Ba2Pd7Hg3O14 in C2/m, No. 12; DFT-PBE; formation energy: -0.8 eV atom⁻¹
YTaO4 in P21/c, No. 14; DFT-PBE; formation energy: -3.2 eV atom⁻¹; vs expt.: YTaO4 (M' monoclinic, P2/c): formation enthalpy -2067 kJ/mol, or -3.571 eV/atom (powder, 298 K, oxide melt solution calorimetry with literature oxide enthalpies)
Ga2PAs in Pm, No. 6; DFT-PBEsol; formation energy: -0.4 eV atom⁻¹
CeOS in P3m1, No. 156; MACE-MPA-0+D3(BJ) (machine-learned potential); formation energy: -2.7 eV atom⁻¹
CdSnGe2Te2 in R3m, No. 160, isolated sheet, number of layers: 1; PBE+D3(BJ); formation energy: 0.1 eV atom⁻¹
GaScAl2O6 in P21/c, No. 14; MACE-MPA-0 (machine-learned potential); formation energy: -2.8 eV atom⁻¹
Pb3Sn2SSe4 in R3m, No. 160; DFT-PBEsol; formation energy: -0.5 eV atom⁻¹
SnSiO4 in Pmn21, No. 31; RPBE (remark: doubtful: it includes the strain energy of another functional's geometry); formation energy: -1.7 eV atom⁻¹
AlGaAs2 in Cm, No. 8; r2SCAN+D3(BJ) (remark: doubtful: it includes the strain energy of another functional's geometry); formation energy: -0.5 eV atom⁻¹
alpha-ThSiO4; DFT (LDA) (remark: doubtful: it includes the strain energy of another functional's geometry); formation energy: -3.7 eV atom⁻¹; vs expt.: formation enthalpy -2118 kJ/mol (by oxide melt solution calorimetry)
Ruddlesden-Popper Ba2PbO4 in I4/mmm, No. 139; DFT-PBEsol (remark: doubtful: it includes the strain energy of another functional's geometry); formation energy: -2.1 eV atom⁻¹
Al5In3Ga4Te2Se10, isolated sheet; DFT-r2SCAN (remark: doubtful: it includes the strain energy of another functional's geometry); formation energy: -0.7 eV atom⁻¹